{"compound": "ω-titanium", "system": "+1.5% [11-20]/[0001] shear strain", "observed": "unstrained Ti (P63/mmc): plasma energy 2.52 eV (Drude fit by eye to infrared optical constants)", "method": "DFT-r2SCAN", "N(E) within ~0.2 eV of EF [states/eV per atom]": 0.809, "mean magnitude of the group velocity on the Fermi surface [10⁵ m/s]": 2.161, "Drude plasma energy ħω_p averaged over directions [eV]": 2.713, "orientation-averaged ρλ product [10⁻¹⁶ Ω m²]": 19.69, "E_strained − E_unstrained [meV/atom]": 0.779, "shearing stress [GPa]": 0.969}
{"compound": "fcc silver", "observed": "volume 16.87 Å³/atom (diffraction)", "method": "DFT-PBEsol", "average volume per atom [Å³/atom]": 17}
{"compound": "magnesium tin nitride (MgSnN2)", "space_group": "R-3m", "method": "DFT-PBEsol", "frequency of the lowest Γ-point optical mode (negative values denote imaginary frequencies) [cm-1]": 189.9, "ε∞ (isotropic average)": 6.661, "mean phonon thermal conductivity κph at a temperature of 300 K [W/(m·K)]": 16.68, "κL perpendicular to c at 300 K [W/(m·K)]": 18.18, "lattice thermal conductivity parallel to c (300 K) [W/(m·K)]": 13.70, "Tr(κL)/3 at 300 K with zero isotopic mass variance [W/(m·K)]": 17.34}
{"compound": "TiTaC2", "space_group": "R-3m", "method": "DFT-r2SCAN", "formation energy from the elements [eV/atom]": -1.0}